Formula  Symmetry  Case  Method  Remark  Highest optical phonon frequency at Γ [cm-1]  experimental value
Sr3ZnO4  I-42m  -  PET-MAD-S 1.6 (machine-learned potential)  without LO-TO splitting  505  -
rock-salt CaO  Fm-3m  +3% uniaxial strain along [110]  DFT-PBEsol  without LO-TO splitting  293  unstrained CaO (Fm-3m): highest zone-centre phonon = 311 cm⁻¹
zinc-blende BeS  F-43m  +2% biaxial strain in the (110) plane  PET-MAD-S 1.6 (machine-learned potential)  without LO-TO splitting  558  -
CoAgTe4  P2/m  at 1 GPa  DFT-PBEsol  without LO-TO splitting  246  -
ordered Mg0.75Cd0.25O  Pmmm  uniaxially strained by -0.75% along [100]  r2SCAN+D3(BJ)  without LO-TO splitting  605  -
Pd5Hf  Cmmm  constrained to the Pd5Zn lattice  DFT-PBEsol  without LO-TO splitting  240  -
Au3CuAg2  C2/m  -  DFT-HSE06  without LO-TO splitting  161  -
IrAg2CuAl4  P3m1  uniaxially strained by +1.6% along [11-20]  DFT-PBEsol  without LO-TO splitting  375  -